Calculated properties

Crystal  Symmetry  System  experiment  Method  Remark  Result
MgY3N  Pmmm  -  -  PET-OMat-S (machine-learned potential)  -  V/N 23.7 Å³ per atom
LaBiO2I2  P4mm  -  -  HSE06+D3(BJ)  -  ΔEf -2.16 eV atom⁻¹
BeCd2ZnTe4  R3m  -  -  DFT-PBEsol  -  elastic stiffness c13 30.60 GPa; elastic stiffness c33 91.98 GPa; elastic stiffness c44 16.30 GPa; VRH Poisson's ratio 0.321; polycrystalline longitudinal sound velocity 3.532 km s⁻¹; S-wave velocity of the polycrystalline material 1.815 km s⁻¹
Rb2Ca2PAs  P4mm  -  -  DFT-PBEsol  -  total (electronic + ionic) dielectric constant 13.0
D019 WIr3  -  -  volume = 14.35 Å³/atom (diffraction)  HISS  -  V/N 14.1 Å³ per atom
Rb4AuI3  Cmmm  -  -  DFT-r2SCAN  -  average electron effective mass 0.79 m0
BeCd2Zn5Te8  R3m  -  -  MACE-MPA-0 (machine-learned potential)  -  GH 18.13 GPa; E_Hill 47.88 GPa; elastic stiffness c11 72.26 GPa; elastic stiffness c12 31.69 GPa; elastic stiffness c13 26.82 GPa; elastic stiffness c33 85.06 GPa
2H-copper(I) aluminate  -  -3% uniaxial strain along [1-100]  -  DFT-r2SCAN  -  computed direct band gap 2.776 eV
Sr2Nb2O7 (strontium pyroniobate)  C2/m  -  Sr2Nb2O7 (Cmc21): refractive index = 2.06 (at 589 nm, least principal value)  DFT-PBEsol  -  lowest zone-center optical phonon frequency (negative if imaginary) 84.45 cm⁻¹; ε∞ (isotropic average) 3.467; orientation-averaged phonon thermal conductivity at room temperature 2.953 W/(m K); average lattice thermal conductivity of the isotopically pure crystal at room temperature 2.955 W/(m K); long-wavelength refractive index n∞ averaged over polarisation directions 1.862
HfW2SiC4  P3m1  -  -  DFT-HSE06  -  computed energy band gap 0.00 eV
Mg4ZnS3Se2  R3m  +0.5% biaxial strain in the (0001) plane  -  DFT-HSE06  -  computed direct band gap 3.248 eV
MgTiRhTl  F-43m  -  -  PET-OMAD-S (machine-learned potential)  without LO-TO splitting  highest phonon wavenumber at q = 0 (without LO–TO splitting) 296 cm⁻¹
Sr2CaSSe2  C2/c  -  -  rev-vdW-DF2  doubtful  average electron effective mass 0.40 m0
HfRh2Al  Fm-3m  -  -  LAK  -  ΔEf -1.06 eV atom⁻¹
Mg5ZnSSe2Te3  Pm  -  -  DFT-PBEsol  -  computed energy band gap 1.57 eV
Li2CdGeS3Se  Cm  -  -  DFT-r2SCAN  -  V/N 21.9 Å³ per atom
SrSnSe2  P4/mmm  -  -  PET-OMAD-S (machine-learned potential)  doubtful: the cell and its end members may not have kept one structure  E_mix (ref. SnSe and SrSe, both Fm-3m) 3.362 meV/atom
ScBiSb2Se2Te4  Pm  +1.5% biaxial strain in the (010) plane  -  PET-MAD-S 1.6+D3(BJ) (machine-learned potential)  -  energy relative to the unstrained structure 2.178 meV/atom; half-trace of the in-plane stress tensor (compression negative) 0.711 GPa
Cu5As  Cmmm  on the lattice of Fe5As  -  DFT-r2SCAN  doubtful: it relaxed to a cell whose proportions differ from the given one's by over 8%  average DOS within approximately ±0.2 eV of the Fermi level 0.277 states/eV per atom
Li2RbPS4  I-42m  -  -  DFT-r2SCAN  -  lattice parameter along the a axis 6.590 Å; c 8.307 Å; D_calc 2.380 g/cm³; mean nearest-neighbour distance 2.329 Å; mean nearest-neighbour distance of S 2.053 Å
Pt2Cu3  R-3m  +1.2% biaxial strain in the (0001) plane  -  DFT-r2SCAN  -  εzz (z normal to the (0001) plane) -1.084 %
Fe3Al (triiron aluminide)  Fm-3m  +1.2% biaxial strain in the (111) plane  -  PET-OMat-S (machine-learned potential)  -  V/N 12.0 Å³ per atom
BaSr3Co2Pd2N2  Fmmm  -0.5% biaxial strain in the (010) plane  -  DFT-r2SCAN  without LO-TO splitting  highest phonon wavenumber at q = 0 (without LO–TO splitting) 864 cm⁻¹
RbSeO4  P-1  on the lattice of KSeO4  -  HISS  without LO-TO splitting  highest phonon wavenumber at q = 0 (without LO–TO splitting) 1061 cm⁻¹